{"compound": "PdPt5Zn2", "space_group": "Pbam", "system": "cadmium-on-zinc substitution, 1 in 8", "method": "DFT (r2SCAN)", "unit-cell parameter a [angstrom]": 5.515, "cell parameter along the b axis [angstrom]": 11.05, "c-axis length [angstrom]": 3.912, "average bond length at the dopant site (12 nearest neighbors) [angstrom]": 2.810, "volumetric strain based on volume per atom [%]": 1.145}
{"compound": "monoclinic niobium ditelluride", "space_group": "C2/m", "experiment": "a = 19.39, b = 3.642, c = 9.375 Å (distorted 1T (1T') monoclinic, 300 K, X-ray diffraction, on the paper's own axes)", "method": "DFT (r2SCAN)", "unit-cell parameter a [angstrom]": 15.10, "cell parameter along the b axis [angstrom]": 3.694, "c-axis length [angstrom]": 9.637}
{"compound": "Al3Ga2In2Sb7", "space_group": "Imm2", "method": "DFT (r2SCAN)", "unit-cell parameter a [angstrom]": 4.434, "cell parameter along the b axis [angstrom]": 31.06, "c-axis length [angstrom]": 6.259}
{"compound": "Al2C3Nb2Ti3", "space_group": "R-3m", "method": "DFT (r2SCAN)", "unit-cell parameter a [angstrom]": 3.081, "c-axis length [angstrom]": 48.97}
{"compound": "WPt9In2", "space_group": "P4/mmm", "system": "Al substituting for Pt (site 3 of 4), 1 in 18", "method": "DFT (r2SCAN)", "unit-cell parameter a [angstrom]": 4.005, "c-axis length [angstrom]": 11.86, "average bond length at the dopant site (12 nearest neighbors) [angstrom]": 2.813, "volumetric strain based on volume per atom [%]": -0.259}
{"compound": "Fe3GaSi2", "space_group": "P6/mmm", "system": "Co substituting for Fe, 11.1% Co", "method": "DFT (PBEsol)", "unit-cell parameter a [angstrom]": 4.892, "c-axis length [angstrom]": 3.755, "average bond length at the dopant site (10 nearest neighbors) [angstrom]": 2.406, "volumetric strain based on volume per atom [%]": -0.441}
{"compound": "Al3InMg2O8", "space_group": "C2/m", "method": "DFT (r2SCAN)", "unit-cell parameter a [angstrom]": 10.09, "cell parameter along the b axis [angstrom]": 5.774, "c-axis length [angstrom]": 5.926}
{"compound": "AsMnPd5", "space_group": "P4/mmm", "system": "germanium-on-arsenic substitution, 1 in 4", "method": "DFT (r2SCAN)", "unit-cell parameter a [angstrom]": 3.961, "c-axis length [angstrom]": 6.939, "average bond length at the dopant site (8 nearest neighbors) [angstrom]": 2.492, "volumetric strain based on volume per atom [%]": -0.128}
{"compound": "Al5As3InN3", "space_group": "Cm", "method": "DFT (r2SCAN)", "unit-cell parameter a [angstrom]": 13.32, "cell parameter along the b axis [angstrom]": 3.628, "c-axis length [angstrom]": 8.569}
{"compound": "Au2Ba3P4Zn2", "space_group": "P-3m1", "system": "aluminum-on-zinc substitution, 1 in 8", "method": "DFT (r2SCAN)", "unit-cell parameter a [angstrom]": 4.324, "c-axis length [angstrom]": 16.56, "average bond length at the dopant site (4 nearest neighbors) [angstrom]": 2.478, "volumetric strain based on volume per atom [%]": 0.115}
{"compound": "Au4Ca3Y", "space_group": "Im-3m", "system": "magnesium-on-calcium substitution, 1 in 12", "method": "DFT (r2SCAN)", "unit-cell parameter a [angstrom]": 7.148, "average bond length at the dopant site (8 nearest neighbors) [angstrom]": 3.010, "volumetric strain based on volume per atom [%]": -1.358}
{"compound": "SiSn", "space_group": "C2", "method": "hybrid DFT (HSE06)", "unit-cell parameter a [angstrom]": 13.20, "cell parameter along the b axis [angstrom]": 5.978, "c-axis length [angstrom]": 9.406, "density [g/cm3]": 4.592, "mean distance to the closest neighbouring atom [angstrom]": 2.495, "conventional-cell β [°]": 134.3}
{"compound": "GaAs (gallium arsenide)", "system": "iridium-on-gallium substitution, 1 in 16", "method": "DFT (r2SCAN)", "unit-cell parameter a [angstrom]": 5.663, "average bond length at the dopant site (4 nearest neighbors) [angstrom]": 2.395, "volumetric strain based on volume per atom [%]": -0.185}
{"compound": "Au5Sn", "space_group": "R32", "system": "Ni substituting for Sn, 1 in 4", "method": "DFT (r2SCAN)", "unit-cell parameter a [angstrom]": 5.061, "c-axis length [angstrom]": 14.55, "average bond length at the dopant site (12 nearest neighbors) [angstrom]": 2.852, "volumetric strain based on volume per atom [%]": -2.443}
{"compound": "double perovskite La2O6PtZn", "system": "sulfur-on-oxygen substitution (site 3 of 3), 1 in 24", "method": "hybrid DFT (HSE06)", "unit-cell parameter a [angstrom]": 5.601, "cell parameter along the b axis [angstrom]": 5.811, "c-axis length [angstrom]": 9.704, "average bond length at the dopant site (2 nearest neighbors) [angstrom]": 2.250, "volumetric strain based on volume per atom [%]": 2.948}
{"compound": "Hf2TiRh2NiAl3", "space_group": "Amm2", "system": "In substituting for Al (10-fold site), 1 in 9", "method": "DFT (r2SCAN)", "unit-cell parameter a [angstrom]": 3.183, "cell parameter along the b axis [angstrom]": 12.47, "c-axis length [angstrom]": 7.242, "average bond length at the dopant site (2 nearest neighbors) [angstrom]": 2.567, "volumetric strain based on volume per atom [%]": 1.148}
{"compound": "zircon-type neodymium chromate(V)", "experiment": "a = 7.266, c = 6.358 Å (diffraction)", "method": "DFT (PBEsol)", "unit-cell parameter a [angstrom]": 7.246, "c-axis length [angstrom]": 6.304, "density [g/cm3]": 5.223, "mean distance to the closest neighbouring atom [angstrom]": 1.805, "minimum interatomic distance [angstrom]": 1.691}
{"compound": "As2CsKZn2", "space_group": "P-3m1", "method": "DFT (r2SCAN)", "unit-cell parameter a [angstrom]": 4.228, "c-axis length [angstrom]": 11.03}
{"compound": "AuBi", "space_group": "Fddd", "method": "DFT (r2SCAN)", "unit-cell parameter a [angstrom]": 7.359, "cell parameter along the b axis [angstrom]": 9.162, "c-axis length [angstrom]": 11.77, "density [g/cm3]": 13.59, "mean distance to the closest neighbouring atom [angstrom]": 2.933, "minimum interatomic distance [angstrom]": 2.912}
{"compound": "ThCr2Si2-type Co2LaP2", "system": "nickel-on-cobalt substitution, 25% Ni", "method": "DFT (PBEsol)", "unit-cell parameter a [angstrom]": 3.768, "c-axis length [angstrom]": 10.87, "average bond length at the dopant site (4 nearest neighbors) [angstrom]": 2.219, "volumetric strain based on volume per atom [%]": 0.425}
{"compound": "Hf3TaAl2C2", "space_group": "P3m1", "method": "DFT (r2SCAN)", "unit-cell parameter a [angstrom]": 3.205, "c-axis length [angstrom]": 14.27}
{"compound": "Zr2FeSi2", "space_group": "C2/m", "method": "DFT (r2SCAN)", "unit-cell parameter a [angstrom]": 9.866, "cell parameter along the b axis [angstrom]": 3.902, "c-axis length [angstrom]": 9.465}
{"compound": "BaMnO8S2", "space_group": "P321", "method": "DFT (r2SCAN)", "unit-cell parameter a [angstrom]": 5.123, "c-axis length [angstrom]": 7.612}
{"compound": "Mn3Fe2Si3", "space_group": "P63/mcm", "system": "Cd substituting for Mn, 1 in 12", "method": "DFT (PBEsol)", "unit-cell parameter a [angstrom]": 6.699, "c-axis length [angstrom]": 4.625, "average bond length at the dopant site (15 nearest neighbors) [angstrom]": 2.801, "volumetric strain based on volume per atom [%]": 5.377}
{"compound": "Sn4Si4C5Ge3", "space_group": "P1", "system": "Fe substituting for Si (site 2 of 4), 1 in 8", "method": "DFT (r2SCAN)", "unit-cell parameter a [angstrom]": 3.537, "cell parameter along the b axis [angstrom]": 6.457, "c-axis length [angstrom]": 12.20, "average bond length at the dopant site (2 nearest neighbors) [angstrom]": 1.970, "volumetric strain based on volume per atom [%]": -0.792}
{"compound": "Bi4Sb2Se3Te6", "space_group": "P3m1", "method": "r²SCAN+D3(BJ)", "unit-cell parameter a [angstrom]": 4.268, "c-axis length [angstrom]": 30.59}
{"compound": "orthorhombic SiS2", "space_group": "Ibam", "system": "Cu substituting for Si, 1 in 12", "method": "r²SCAN+D3(BJ)", "unit-cell parameter a [angstrom]": 5.599, "cell parameter along the b axis [angstrom]": 9.250, "c-axis length [angstrom]": 5.591, "average bond length at the dopant site (4 nearest neighbors) [angstrom]": 2.191, "volumetric strain based on volume per atom [%]": -0.569}
{"compound": "Al2AuCu3", "space_group": "C2/c", "method": "DFT (r2SCAN)", "unit-cell parameter a [angstrom]": 5.286, "cell parameter along the b axis [angstrom]": 5.286, "c-axis length [angstrom]": 11.82}
{"compound": "Ba2CuSr2", "space_group": "P4/mmm", "method": "DFT (r2SCAN)", "unit-cell parameter a [angstrom]": 6.272, "c-axis length [angstrom]": 6.407}
{"compound": "CGe3Si4", "space_group": "C2", "system": "bismuth-on-germanium substitution (site 3 of 3), 1 in 24", "method": "DFT (r2SCAN)", "unit-cell parameter a [angstrom]": 11.70, "cell parameter along the b axis [angstrom]": 5.284, "c-axis length [angstrom]": 10.45, "average bond length at the dopant site (4 nearest neighbors) [angstrom]": 2.623, "volumetric strain based on volume per atom [%]": 0.971}
{"compound": "N3Ta2V", "space_group": "P-6m2", "system": "oxygen-on-nitrogen substitution (next to 6 Ta), 1 in 12", "method": "DFT (r2SCAN)", "unit-cell parameter a [angstrom]": 2.889, "c-axis length [angstrom]": 8.432, "average bond length at the dopant site (6 nearest neighbors) [angstrom]": 2.241, "volumetric strain based on volume per atom [%]": 0.234}
{"compound": "CuSiO3 (copper metasilicate)", "space_group": "Pmma", "system": "tin-on-silicon substitution, 25% Sn", "method": "r²SCAN+rVV10", "remark": "not the ground state", "unit-cell parameter a [angstrom]": 8.215, "cell parameter along the b axis [angstrom]": 2.915, "c-axis length [angstrom]": 4.814, "average bond length at the dopant site (4 nearest neighbors) [angstrom]": 1.930, "volumetric strain based on volume per atom [%]": 2.899}